How well do first-principles methods describe fluorite-type PtSn2 (Fm-3m)?

Volume
- calculated, rSCAN: 22.68 Å³/atom
- calculated, PBE: 23.43 Å³/atom
- calculated, SCAN: 21.96 Å³/atom
- calculated, WC: 22.67 Å³/atom
- calculated, PET-MAD-S 1.6 (machine-learned potential): 22.66 Å³/atom
- calculated, r2SCAN: 22.72 Å³/atom
- calculated, LDA: 21.93 Å³/atom
- calculated, MS2: 22.13 Å³/atom
- calculated, RPBE: 23.87 Å³/atom
- calculated, PW91: 23.48 Å³/atom
- calculated, HSE06: 22.55 Å³/atom
- calculated, revPBE: 23.71 Å³/atom
- calculated, PBEsol: 22.44 Å³/atom
- calculated, PET-OMAD-S (machine-learned potential): 22.35 Å³/atom
- measured: 22.25 Å³/atom (diffraction)
- measured: 22.19 Å³/atom (diffraction)

Lattice constant a
- calculated, PBE: 6.551 Å
- calculated, PBEsol: 6.457 Å
- calculated, r2SCAN: 6.484 Å
- measured: 6.425 Å (fluorite type)